Computed values

1. ordered W0.75Mo0.25O3 (Pmm2): DFT-PBEsol (remark: doubtful: it includes the strain energy of another functional's geometry) formation energy per atom -2.18 eV per atom
2. TeMoO6 (Pmm2), at 3 GPa: DFT-PBE V/N 13.8 A^3/atom
3. SrFeCO2 (P4/mmm), spins alternating (001) planes: DFT-HSE06 theoretical band gap 0.00 eV
4. CoPd (P63/mmc): DFT-PBEsol a-axis length 2.647 angstrom, unit-cell parameter c 8.410 angstrom, calculated density 10.76 g cm⁻³, mean nearest-neighbour (NN) spacing 2.599 angstrom
5. YFe3 (R-3m): vdW-DF-cx magnetization M 1.19 μB per atom [experiment: net moment = 1.33 μB/atom (at 2 K, by SQUID magnetometry, on a polycrystal)]
6. YHg (Pm-3m), -1% biaxial strain in the (001) plane: DFT-r2SCAN calculated density 9.519 g cm⁻³, mean nearest-neighbour (NN) spacing 3.201 angstrom, minimum distance from Y to its nearest neighbors 3.201 angstrom, largest Y–ligand distance in the first coordination shell 3.201 angstrom, strain perpendicular to the (001) plane 1.198 %
7. cinnabar HgTe, at 1 GPa: PBE0@PBE theoretical band gap 1.45 eV [experiment: HgTe (zincblende, F-43m) at ambient pressure: band gap = 0.0 eV (298 K, zero-gap, direct)]
8. MgSnSeTe (P-6m2): MACE-MPA-0 (machine-learned potential) (remark: doubtful: it includes the strain energy of another functional's geometry) formation energy per atom -0.47 eV per atom
9. Si3As4 (P31c): DFT-PBEsol a-axis length 10.04 angstrom, unit-cell parameter c 7.278 angstrom, calculated density 4.014 g cm⁻³, mean nearest-neighbour (NN) spacing 2.373 angstrom, minimum distance from As to its nearest neighbors 2.359 angstrom, largest As–ligand distance in the first coordination shell 2.428 angstrom
10. ZrI4 (P2/c): rev-vdW-DF2 (remark: doubtful) average electron effective mass 2.00 m₀
11. Hf3Zr (Pmm2), +2.4% biaxial strain in the (010) plane, other dimensions held: DFT-PBE electronic density of states near the Fermi level (within about 0.2 eV) 0.816 states/eV per atom, Fermi-surface average of v_F 3.453 10⁵ m/s
12. ordered Hf0.5Zr0.5O2 (Cmmm): DFT-PBE V/N 12.9 A^3/atom
13. antifluorite Rb2S: DFT-PBE lowest zone-centre optic mode frequency (negative when imaginary) 78.96 cm⁻¹
14. TaVO5 (Cmcm): vdW-DF-cx (remark: doubtful: it includes the strain energy of another functional's geometry) formation energy per atom -2.59 eV per atom
15. ordered MgI1.25Br0.75, two-dimensional structure: DFT-PBEsol E_vac − E_CBM 2.75 eV
16. V2NbMoO8 (Cmmm): MS2 (remark: doubtful: it includes the strain energy of another functional's geometry) formation energy per atom -2.51 eV per atom